DFT results

CaYAu2Sn2 in No. 164 / AM05 / volume per atom 23 Å³/atom
InGa5P2As4 in No. 6 / PET-OMAD-S (machine-learned potential) / volume per atom 23 Å³/atom
Ti3In5 in Cmmm / r2SCAN+SOC / volume per atom 20 Å³/atom
AgCu in No. 166, uniaxially strained by -1.5% along [0001] / vdW-DF-cx / volume per atom 14 Å³/atom
SrLa4Mg in No. 123 / HISS / volume per atom 40 Å³/atom
Lu6TeO12 in R-3 / r2SCAN / volume per atom 13 Å³/atom
Sc5Co4Pd in No. 123 / r2SCAN / volume per atom 16 Å³/atom
Pb2ZnSnS4 in No. 25 / PBEsol / volume per atom 23 Å³/atom
HfIrSn in No. 62 / PET-OMat-S (machine-learned potential) / volume per atom 20 Å³/atom
HgSiSe in No. 156 / LDA / volume per atom 21 Å³/atom
Cu4Al3 in No. 146 / r2SCAN / volume per atom 13 Å³/atom
In2SnS in P1 / r2SCAN / volume per atom 31 Å³/atom
Cs3NaSe4 in No. 71 / HSE06 / volume per atom 40 Å³/atom
C4H5N3O2 in P1, at 6 GPa / PBEsol+D3(BJ) / volume per atom 7 Å³/atom [experiment: C4H5N3O2 (P1) at ambient pressure: volume = 9.69 Å³/atom (105 K, diffraction)]
USn in No. 166, uniaxially strained by +2.4% along [0001] / SOGGA / volume per atom 23 Å³/atom
MgPb3S3Se in No. 160 / SevenNet-l3i5 (machine-learned potential) / volume per atom 25 Å³/atom
CdPbP2 in No. 115 / rSCAN / volume per atom 27 Å³/atom
TiSe2 in No. 186 / rev-vdW-DF2 / volume per atom 22 Å³/atom [experiment: TiSe2 (P-3m1): volume = 21.80 Å³/atom (diffraction)]
LaIr2Zn2 in No. 139 / r2SCAN / volume per atom 19 Å³/atom
AgNi8In3 in No. 160, P = 2.5 GPa / PET-OMAD-S (machine-learned potential) / volume per atom 13 Å³/atom
tetragonal SrHfO3 in I4/mcm, -0.75% uniaxial strain along [110] / PET-MAD-S 1.6 (machine-learned potential) / volume per atom 14 Å³/atom
Al3GaO4 in C2 / PET-OMat-S (machine-learned potential) / volume per atom 13 Å³/atom
In2Ga5As5Sb2 in R3m / SevenNet-0 (machine-learned potential) / volume per atom 27 Å³/atom
Nb2MoAl in No. 225 / PET-MAD-S 1.6 (machine-learned potential) / volume per atom 17 Å³/atom